Computed values

Formula & Symmetry & Case & Method & Remark & Result & lab value \\
\hline
NbTa$_{2}$PAs$_{2}$ & #6 & - & SevenNet-l3i5 (machine-learned potential) & - & Hill shear modulus 33.99 GPa; Young's modulus (Voigt–Reuss–Hill average) 94.17 GPa; isotropic Poisson ratio (VRH) 0.385; longitudinal wave speed c$_{L}$ in a polycrystal 4.352 km/s; transverse acoustic velocity v$_{T}$ in polycrystalline form 1.881 km/s; Θ$_{D}$ (elastic) 240.0 K & - \\
Ga$_{3}$InP$_{4}$ & #8 & - & MACE-MPA-0 (machine-learned potential) & - & Hill shear modulus 38.61 GPa; Young's modulus (Voigt–Reuss–Hill average) 99.23 GPa; isotropic Poisson ratio (VRH) 0.285; empirically predicted hardness H$_{V}$ 5.830 GPa; longitudinal wave speed c$_{L}$ in a polycrystal 5.560 km/s; transverse acoustic velocity v$_{T}$ in polycrystalline form 3.049 km/s & - \\
CdLi$_{2}$SiSe$_{4}$ & #82 & - & PBE+D4 & - & Hill shear modulus 14.82 GPa; Young's modulus (Voigt–Reuss–Hill average) 39.33 GPa; c$_{11}$ 50.83 GPa; c$_{12}$ 27.23 GPa; c$_{13}$ 33.33 GPa & - \\
GaAlAs2 & P3m1 & - & PBE & - & Hill shear modulus 39.26 GPa; Young's modulus (Voigt–Reuss–Hill average) 97.84 GPa; c$_{11}$ 122.2 GPa; c$_{12}$ 41.46 GPa; c$_{13}$ 27.59 GPa & - \\
NiZrHfP & #6 & - & MACE-MPA-0 (machine-learned potential) & - & Hill shear modulus 77.12 GPa; Young's modulus (Voigt–Reuss–Hill average) 197.7 GPa & - \\
Ba4SbNbS8 & C2/m & - & PBE & - & Hill shear modulus 23.52 GPa; Young's modulus (Voigt–Reuss–Hill average) 60.78 GPa & - \\
Ga$_{3}$InN$_{4}$ & #156 & - & PBEsol & - & Hill shear modulus 86.06 GPa; Young's modulus (Voigt–Reuss–Hill average) 220.8 GPa; c$_{11}$ 289.8 GPa; c$_{12}$ 113.5 GPa; c$_{13}$ 93.44 GPa & - \\
AlCuCo & #156 & - & MACE-MPA-0 (machine-learned potential) & - & Hill shear modulus 55.94 GPa; Young's modulus (Voigt–Reuss–Hill average) 147.7 GPa; c$_{11}$ 213.9 GPa; c$_{12}$ 94.45 GPa; c$_{13}$ 90.01 GPa; c$_{33}$ 259.8 GPa & - \\
Pb$_{3}$Si$_{3}$N$_{8}$ & #166 & - & PET-MAD-S 1.6 (machine-learned potential) & - & Hill shear modulus 114.2 GPa; Young's modulus (Voigt–Reuss–Hill average) 286.3 GPa; c$_{11}$ 357.1 GPa; c$_{12}$ 117.1 GPa; c$_{13}$ 96.59 GPa; c$_{33}$ 409.2 GPa & - \\
PbVCs$_{2}$Cl$_{6}$ & #225 & using the Cs$_{2}$VPbBr$_{6}$ cell parameters & PET-OMat-S (machine-learned potential) & - & Hill shear modulus 6.92 GPa; Young's modulus (Voigt–Reuss–Hill average) 17.49 GPa; c$_{11}$ 25.05 GPa; c$_{12}$ 5.97 GPa; c$_{44}$ 5.57 GPa & - \\
NaBaF3 & Pm-3m & - & PET-MAD-S 1.6 (machine-learned potential) & - & Hill shear modulus 39.57 GPa; Young's modulus (Voigt–Reuss–Hill average) 97.97 GPa; c$_{11}$ 157.9 GPa; c$_{12}$ 14.52 GPa; c$_{44}$ 25.98 GPa; isotropic Poisson ratio (VRH) 0.238 & - \\
PdYSb & #216 & using the YNiSb cell parameters & SevenNet-l3i5+D3(BJ) (machine-learned potential) & - & Hill shear modulus 43.68 GPa; Young's modulus (Voigt–Reuss–Hill average) 118.1 GPa; c$_{11}$ 200.9 GPa; c$_{12}$ 99.45 GPa; c$_{44}$ 39.53 GPa; isotropic Poisson ratio (VRH) 0.352 & - \\
Si3GeO8 & Cmmm & - & PBE & - & Hill shear modulus 178.2 GPa; Young's modulus (Voigt–Reuss–Hill average) 432.7 GPa; isotropic Poisson ratio (VRH) 0.214; longitudinal wave speed c$_{L}$ in a polycrystal 10.25 km/s; transverse acoustic velocity v$_{T}$ in polycrystalline form 6.179 km/s & - \\
Pd3Ni3GeSi2 & Pm & - & PET-OMat-S (machine-learned potential) & - & Hill shear modulus 52.29 GPa; Young's modulus (Voigt–Reuss–Hill average) 142.1 GPa & - \\
wurtzite AlN & P63mc & at 10 GPa & MACE-MPA-0+D3(BJ) (machine-learned potential) & - & Hill shear modulus 123.3 GPa; Young's modulus (Voigt–Reuss–Hill average) 314.1 GPa; c$_{11}$ 410.5 GPa; c$_{12}$ 166.0 GPa; c$_{13}$ 140.3 GPa; c$_{33}$ 372.1 GPa & AlN (P63mc) at ambient pressure: shear modulus 135 GPa (isotropic average of measured elastic constants), Young's modulus 340 GPa, C12 148.5 GPa (single crystal, 300 K); AlN (wurtzite, P63mc) at ambient pressure: C11 410 GPa (300 K), C13 99 GPa (298 K), C33 389 GPa (298 K) \\
La$_{3}$Si$_{2}$N$_{3}$O$_{4}$ & #119 & - & PET-OMAD-S (machine-learned potential) & - & Hill shear modulus 59.00 GPa; Young's modulus (Voigt–Reuss–Hill average) 155.7 GPa; c$_{11}$ 251.0 GPa; c$_{12}$ 218.3 GPa; c$_{13}$ 123.7 GPa; c$_{33}$ 116.1 GPa & - \\
AlAs & Pa-3 & - & MACE-MPA-0 (machine-learned potential) & - & Hill shear modulus 34.55 GPa; Young's modulus (Voigt–Reuss–Hill average) 87.51 GPa; c$_{11}$ 104.0 GPa; c$_{12}$ 41.68 GPa; c$_{44}$ 37.03 GPa; isotropic Poisson ratio (VRH) 0.266 & AlAs (F-43m): shear modulus 42.4 GPa, Young's modulus 116 GPa; AlAs (zincblende, F-43m): Poisson's ratio 0.3 \\
magnesiochromite (magnesium chromite) & - & at 5 GPa & r²SCAN+rVV10 & - & Hill shear modulus 79.60 GPa; Young's modulus (Voigt–Reuss–Hill average) 213.2 GPa; c$_{11}$ 288.7 GPa; c$_{12}$ 187.3 GPa; c$_{44}$ 107.7 GPa; maximum spin magnetic moment on a single atom 2.884 Bohr magnetons & MgCr2O4 (spinel, Fd-3m) at ambient pressure: ordered moment 2.2 μB (for Cr) \\
SnNbSr$_{2}$O$_{6}$ & #123 & - & SevenNet-l3i5 (machine-learned potential) & - & Hill shear modulus 72.69 GPa; Young's modulus (Voigt–Reuss–Hill average) 187.3 GPa; c$_{11}$ 298.4 GPa; c$_{12}$ 68.80 GPa; c$_{13}$ 83.34 GPa; c$_{33}$ 263.0 GPa & - \\
In$_{3}$PAsSb & #156 & - & PBEsol & doubtful & Hill shear modulus 21.31 GPa; Young's modulus (Voigt–Reuss–Hill average) 56.33 GPa; c$_{11}$ 82.31 GPa; c$_{12}$ 43.15 GPa; c$_{13}$ 30.69 GPa; c$_{33}$ 100.1 GPa & - \\
YN & P63/mmc & started as P63/mmc & PET-MAD-S 1.6 (machine-learned potential) & - & Hill shear modulus 56.93 GPa; Young's modulus (Voigt–Reuss–Hill average) 148.2 GPa; energy difference ΔE vs. the rock salt (B1) structure 102.4 meV per atom; isotropic Poisson ratio (VRH) 0.301 & - \\
Sn$_{2}$SeS$_{3}$ & #166 & - & SevenNet-l3i5 (machine-learned potential) & - & Hill shear modulus 17.75 GPa; Young's modulus (Voigt–Reuss–Hill average) 45.08 GPa; c$_{11}$ 56.21 GPa; c$_{12}$ 19.03 GPa; c$_{13}$ 18.74 GPa; c$_{33}$ 69.13 GPa & - \\
wurtzite CdSe & P63mc & - & AM05 & - & Hill shear modulus 15.20 GPa; Young's modulus (Voigt–Reuss–Hill average) 41.35 GPa; c$_{11}$ 71.73 GPa; c$_{12}$ 41.41 GPa; c$_{13}$ 34.73 GPa & shear modulus 15.3 GPa, Young's modulus 42 GPa, C11 70.46 GPa (hexagonal, single crystal, 298 K), C12 45.2 GPa (single crystal, 298 K), C13 39.4 GPa \\
Ag$_{2}$Ni & #71 & - & EAM (force field) & - & Hill shear modulus 37.91 GPa; Young's modulus (Voigt–Reuss–Hill average) 102.8 GPa; isotropic Poisson ratio (VRH) 0.356; longitudinal wave speed c$_{L}$ in a polycrystal 4.153 km/s; transverse acoustic velocity v$_{T}$ in polycrystalline form 1.962 km/s; Θ$_{D}$ (elastic) 264.1 K & - \\
PdCoSi$_{2}$ & #11 & - & MACE-MPA-0 (machine-learned potential) & - & Hill shear modulus 67.92 GPa; Young's modulus (Voigt–Reuss–Hill average) 179.1 GPa & - \\
Al$_{2}$Ga$_{3}$As$_{2}$Sb$_{3}$ & #44 & - & PET-MAD-S 1.6+D3(BJ) (machine-learned potential) & - & Hill shear modulus 33.64 GPa; Young's modulus (Voigt–Reuss–Hill average) 84.45 GPa; isotropic Poisson ratio (VRH) 0.255; empirically predicted hardness H$_{V}$ 5.080 GPa; longitudinal wave speed c$_{L}$ in a polycrystal 4.546 km/s; transverse acoustic velocity v$_{T}$ in polycrystalline form 2.606 km/s & - \\
AlScN$_{2}$ & #166 & - & LDA & - & Hill shear modulus 168.0 GPa; Young's modulus (Voigt–Reuss–Hill average) 409.6 GPa; c$_{11}$ 496.2 GPa; c$_{12}$ 132.3 GPa; c$_{13}$ 98.61 GPa & - \\
SnO (tin(II) oxide) & #31 & - & r²SCAN+rVV10 & - & Hill shear modulus 15.15 GPa; Young's modulus (Voigt–Reuss–Hill average) 36.50 GPa; isotropic Poisson ratio (VRH) 0.205 & - \\
In$_{5}$PAs$_{2}$Sb$_{2}$ & #160 & - & PET-MAD-S 1.6 (machine-learned potential) & - & Hill shear modulus 23.28 GPa; Young's modulus (Voigt–Reuss–Hill average) 60.65 GPa; c$_{11}$ 85.39 GPa; c$_{12}$ 34.89 GPa; c$_{13}$ 31.02 GPa; c$_{33}$ 97.02 GPa & - \\
MgTa11Si8 & P4/m & - & PET-OMat-S (machine-learned potential) & - & Hill shear modulus 106.0 GPa; Young's modulus (Voigt–Reuss–Hill average) 268.1 GPa; c$_{11}$ 326.8 GPa; c$_{12}$ 122.2 GPa; c$_{13}$ 128.2 GPa; c$_{33}$ 297.9 GPa & - \\
Ga$_{2}$Ag$_{2}$TaSc & #26 & - & MACE-MPA-0 (machine-learned potential) & - & Hill shear modulus 39.23 GPa; Young's modulus (Voigt–Reuss–Hill average) 105.9 GPa; isotropic Poisson ratio (VRH) 0.350; longitudinal wave speed c$_{L}$ in a polycrystal 4.337 km/s; transverse acoustic velocity v$_{T}$ in polycrystalline form 2.082 km/s; Θ$_{D}$ (elastic) 267.1 K & - \\
HfO2 & P42/nmc & - & WC & - & Hill shear modulus 65.65 GPa; Young's modulus (Voigt–Reuss–Hill average) 178.1 GPa; c$_{11}$ 398.3 GPa; c$_{12}$ 249.2 GPa; c$_{13}$ 73.53 GPa & HfO2 (P21/c): shear modulus 109.2 GPa (powder, sonic resonance at room temperature); HfO2 (phase not stated): Young's modulus 220 GPa \\